Calculated properties

We ran PET-MAD-S 1.6 (machine-learned potential) on Ti3SiGe5 (C2) and found that its volume is 15.5 Å3/atom.
We ran PBE0 on CaZnSiGeN4 (I-4) and found that its volume is 11.9 Å3/atom.
When CaZnOS (calcium zinc oxysulfide) (P63mc) is calculated with SevenNet-l3i5 (machine-learned potential), the volume is 17.7 Å3/atom.
We ran r2SCAN on ScZr2P (Cmcm) and found that its volume is 20.1 Å3/atom.
We ran TM on Sn2PbP2Se6 (P-3) (remark: doubtful: the cell isn't fully relaxed) and found that its volume is 27.3 Å3/atom.
When Rh3Al (I4/mmm) is calculated with PBEsol, the volume is 13.5 Å3/atom.
When Sc2Ir3Ga (P-3m1) is calculated with PET-MAD-S 1.6 (machine-learned potential), the volume is 15.6 Å3/atom.
We ran PBEsol on Na4MgZnCl4Br4 (Immm) and found that its volume is 25.3 Å3/atom.
When LiO (lithium peroxide) (P-6m2) is calculated with MACE-MPA-0+D3(BJ) (machine-learned potential), the volume is 8.4 Å3/atom. In the lab, LiO (P63/mmc) shows a volume of 8.47 Å³/atom (diffraction).
When K4NiO4 (C2/m) is calculated with PET-OMat-S (machine-learned potential), the volume is 18.9 Å3/atom.
We ran PBEsol on MgZnSn2P4O16 (C2/m) and found that its volume is 11.5 Å3/atom.
We ran SevenNet-l3i5 (machine-learned potential) on W2Mo2NbCrC6 (Cm) and found that its volume is 10.3 Å3/atom.